DFT results

BEEF-vdW predicts that C22H10Cl4N2 in P-1, no. 2 (at 3 GPa) has an average volume per atom of 11.2 A^3/atom. In the lab, C22H10Cl4N2 (P-1) at ambient pressure shows a volume of 12.57 Å³/atom (174 K, diffraction). r2SCAN gives Fe3Co2Pt6Ni in Amm2 (at 4.5 GPa) an average DOS within approximately ±0.4 eV of the Fermi level of 0.682 states/eV per atom, a spin polarisation in the vicinity of the Fermi level of -53.75 % and a maximum spin magnetic moment on a single atom of 3.263 μ_B. vdW-DF2 predicts that Pb5 Se1 Te5 Zn1 in P3m1, no. 156 (remark: doubtful: it includes the strain energy of another functional's geometry) has an enthalpy of formation of -0.37 eV atom⁻¹. HSE06 predicts that Ni2 V1 in I4/mmm, no. 139 has a compression modulus of 233 GPa. PBEsol gives In1 Mg3 Pb2 Pd2 Ru1 in Amm2, no. 38 (on the lattice of Mg3RuPd2InGe2) a compression modulus of 167 GPa. LDA predicts that Si in Ia-3, no. 206 (+1.2% uniaxial strain along [001]) has an energy relative to the unstrained structure of 1.390 meV atom⁻¹ and a uniaxial stress (tension positive) of 2.063 GPa. SevenNet-l3i5 (machine-learned potential) predicts that BaYbCu2Se2F2 in P4mm (remark: without LO-TO splitting) has a highest Γ-point phonon frequency of 275 cm^-1. r2SCAN gives Bi5 In1 Sr2 in I4/mmm, no. 139 a compression modulus of 42 GPa. PBEsol predicts that beta′-TaRu (+1% biaxial strain in the (100) plane) (remark: doubtful: two programs disagree under PBEsol) has an absorption index k at 193 nm of 2.890. r2SCAN gives C40 VSi2 in P6222 (-0.5% biaxial strain in the (11-20) plane) an average DOS within approximately ±0.2 eV of the Fermi level of 0.537 states/eV per atom, an energy relative to the unstrained structure of 1.006 meV atom⁻¹ and a mean in-plane stress (negative in compression) of -2.549 GPa. PBEsol predicts that Ag1 Ga1 Ni1 Sc1 in P63mc, no. 186 has an average DOS within approximately ±0.2 eV of the Fermi level of 0.564 states/eV per atom. PET-OMat-S (machine-learned potential) gives Li3 O4 V1 in I4/mmm, no. 139 a compression modulus of 91 GPa. r2SCAN gives Ga1 Lu2 Ni1 in P4/mmm, no. 123 a computed bandgap of 0.00 eV. r2SCAN predicts that As1 Mn1 Mo1 in P-43m, no. 215 (-0.75% uniaxial strain along [110]) has a density of 8.173 g/cc, an average distance from each atom to its closest neighbor of 2.430 Å, a min. Mn–1NN distance of 2.370 Å, a longest Mn bond length in the first coordination shell of 2.544 Å and a ⟨ε⊥⟩ of 0.249 %. r²SCANh+SOC predicts that GeH2Br2 in C2/m has a computed bandgap of 3.16 eV. HSE06 gives Ga1 La2 O6 Sc1 in C2/m, no. 12 an average volume per atom of 12.5 A^3/atom. HSE06 gives Bi1 Lu1 O2 in R-3m, no. 166 (remark: doubtful: it includes the strain energy of another functional's geometry) an enthalpy of formation of -2.45 eV atom⁻¹. r²SCAN+rVV10 predicts that C2 Ni1 Pd5 in C2, no. 5 has an enthalpy of formation of 0.16 eV atom⁻¹. PBEsol predicts that As2 Cd1 Sn1 in Ama2, no. 40 (+1.5% biaxial strain in the (001) plane, other dimensions held) has an average DOS within approximately ±0.4 eV of the Fermi level of 0.150 states/eV per atom, an energy relative to the unstrained structure of 4.103 meV atom⁻¹ and a mean in-plane stress (negative in compression) of 1.619 GPa. rVV10 gives Al3 Pu1 in Pm-3m, no. 221 (+4.5% biaxial strain in the (001) plane, other dimensions held) an average DOS within approximately ±0.4 eV of the Fermi level of 1.239 states/eV per atom, an energy relative to the unstrained structure of 41.90 meV atom⁻¹ and a mean in-plane stress (negative in compression) of 6.764 GPa. HSE06+D3 gives C2H7N3O2 in P-1, no. 2 (+2.4% biaxial strain in the (010) plane) a lattice parameter a of 4.367 Å, a b-axis lattice constant of 6.142 Å, a unit-cell edge length c of 8.695 Å, a density of 1.563 g/cc, an average distance from each atom to its closest neighbor of 1.125 Å and a min. C–1NN distance of 1.088 Å. In experiments on C2H7N3O2 (P-1), a = 4.345, b = 6.295, c = 8.543 Å (single crystal, 293 K, single-crystal X-ray diffraction, on the paper's own axes). PBEsol predicts that β-tridymite SiO2 in P63/mmc (+1.5% shear strain between [11-20] and [0001]) (remark: doubtful) has a hole conductivity effective mass (directional harmonic mean) of 1.458 m₀. rVV10 predicts that C10H14N4NiO10 in P-1, no. 2 (at 6 GPa) has a magnetic moment of 0.05 Bohr magnetons per atom. HSE06 predicts that Ge1 Sb1 Ti6 in Pm-3, no. 200 has an average DOS within approximately ±0.2 eV of the Fermi level of 1.172 states/eV per atom.